First-principles data

According to HSE06, Cu3Te2 (space group P4mm) has a calculated Eg of 0.00 eV.
According to PBEsol, GaSb4P2As3 (space group Imm2) has a formation enthalpy of 0.23 eV atom⁻¹.
At the r2SCAN level, BeZnSe2 (space group I-42d) shows an ε(0) of 8.7.
According to PET-OMat-S (machine-learned potential), WRu3N4 (space group P3m1) has a G_VRH of 133.6 GPa, a VRH Young's modulus of 348.7 GPa, a second-order elastic constant C11 of 447.8 GPa, a second-order elastic constant C12 of 178.3 GPa, a second-order elastic constant C13 of 223.8 GPa and a second-order elastic constant C33 of 564.2 GPa.
According to PBEsol, CsK3AuCl3 (space group Pm-3m) (+3% biaxial strain in the (111) plane, other dimensions held) has a lowest Γ-point phonon frequency excluding acoustic modes (imaginary reported as negative) of 23.85 1/cm, an ε∞ (isotropic average) of 2.651, a long-wavelength refractive index n∞ averaged over polarisation directions of 1.628 and an optical birefringence (extraordinary minus ordinary) of -0.003.
According to LDA, MgPb7SSe7 (space group P3m1) (remark: doubtful: it includes the strain energy of another functional's geometry) has a formation enthalpy of -0.42 eV atom⁻¹.
At the HSE06 level, AgCuAl (space group Ama2) shows a V/N of 14.7 A^3/atom.
At the SG4 level, Zn2SeTe (space group R3m) shows a calculated direct band gap of 0.547 eV. When ZnSe0.5Te0.5 (alloy, F-43m) is measured, the band gap is 2.3 eV.
According to r2SCAN, rock-salt GaN has a bulk elastic modulus of 245 GPa. Measurements on it find a bulk modulus of 208 GPa (NaCl type, bulk material, high-pressure phase, high-pressure X-ray diffraction).
At the PET-MAD-S 1.6 (machine-learned potential) level, Pb4SSe2Te (space group P4/mmm) (-0.5% biaxial strain in the (001) plane) shows an energy difference ΔE with respect to the unstrained lattice of 0.574 meV atom⁻¹ and a mean in-plane stress σ∥ (positive = tensile) of -0.615 GPa.
According to PET-OMat-S (machine-learned potential), Zn5Si (space group P-62m) has a lowest Γ-point phonon frequency excluding acoustic modes (imaginary reported as negative) of 36.65 1/cm.
According to SCAN, TiTaAl6 (space group C2/m) (remark: doubtful: it includes the strain energy of another functional's geometry) has a formation enthalpy of -0.39 eV atom⁻¹.
At the HSE06 level, LiSrRhF6 (space group P312) shows a calculated direct band gap of 4.745 eV.
At the r2SCAN level, Hf3ZrSe8 (space group P2/m) shows a V/N of 25.4 A^3/atom.
At the r2SCAN level, SrPAs (space group Cmcm) (remark: doubtful) shows a near-Fermi-level density of states (DOS, window half-width ≈ 0.2 eV) of 0.259 states/eV per atom.
According to MACE-MPA-0 (machine-learned potential), TiAuAl (space group Immm) has a V/N of 16.5 A^3/atom.
At the vdW-DF3-opt1 level, ZrPtZn2 (space group F-43m) shows a near-Fermi-level density of states (DOS, window half-width ≈ 0.2 eV) of 0.418 states/eV per atom and a mean carrier speed at the Fermi energy of 3.625 10⁵ m/s.
At the rVV10 level, Ca2TeI2 (space group R-3m) shows a directionally averaged hole effective mass (harmonic mean) of 0.546 m_0, a G_VRH of 11.63 GPa, a VRH Young's modulus of 29.53 GPa, a second-order elastic constant C11 of 44.56 GPa and a second-order elastic constant C12 of 12.71 GPa.
At the PET-OMAD-S (machine-learned potential) level, HgZn3Se2Te2 (space group Cm) shows a lowest Γ-point phonon frequency excluding acoustic modes (imaginary reported as negative) of 24.05 1/cm.
At the SCAN+rVV10 level, Ba2ZrSnO6 (space group Fm-3m) shows a V/N of 14.3 A^3/atom.
According to LDA, BaMoO4 (space group Cmcm) (remark: without LO-TO splitting) has a top zone-centre optical mode of 906 1/cm. Measurements on BaMoO4 (I41/a) find a highest zone-centre phonon of 892 cm⁻¹ (spontaneous Raman).
At the PBEsol level, MgTiIrTl (space group F-43m) shows a formation enthalpy of -0.19 eV atom⁻¹.
At the r²SCAN+rVV10 level, h-BN (space group P6_3/mmc) (+1.2% uniaxial strain along [1-100]) shows an average lateral strain of -0.145 %.
According to PET-OMAD-S (machine-learned potential), Cs2PbBrCl2I (space group Imm2) has a formation enthalpy of -1.55 eV atom⁻¹.
According to AM05+U, YLaAl4 (space group F-43m) has a V/N of 20.9 A^3/atom.
At the r2SCAN level, OsGa3 (space group P4_2/mnm) (+2.4% biaxial strain in the (001) plane) (remark: without LO-TO splitting) shows a top zone-centre optical mode of 279 1/cm.
According to PET-OMAD-S+D3(BJ) (machine-learned potential), MgCu2In2S5 (space group Cm) (+4.5% biaxial strain in the (010) plane, other dimensions held) (remark: without LO-TO splitting) has a top zone-centre optical mode of 340 1/cm.
At the TASK level, MgC2 (space group P4_2/mnm) shows a calculated direct band gap of 3.651 eV.
At the r2SCAN level, VRhGe (space group F-43m) shows a V/N of 15.9 A^3/atom.
At the PBEsol level, TiCoNiAl (space group Pmmm) shows a calculated Eg of 0.00 eV.
At the GW (G0W0@r²SCAN) level, Ba2Sb2Se5 (space group P21/c) shows a calculated direct band gap of 2.042 eV.
According to PBEsol, Tl2H2I3Br (space group Fmm2) (-1% biaxial strain in the (001) plane) has a V/N of 30.2 A^3/atom.